Calculated properties

At the DFT (PBEsol) level, marcasite-type osmium diphosphide [Pnnm] shows a calculated direct gap Eg,dir of 1.127 eV. According to HSE06@PBE, MgTe [Cmc21] has a calculated band gap of 3.3 eV. When MgTe (F-43m) is measured, the band gap is 3.5 eV (quoted in the Experimental column of Table 1). According to PET-OMat-S (machine-learned potential), hcp cadmium metal [P63/mmc] (at 3 gigapascals) has a min. optical phonon freq. at Γ (imag. as negative) of 68.90 1/cm. At the DFT (PBEsol) level, collapsed tetragonal Ca122 shows a bulk modulus B of 104 GPa.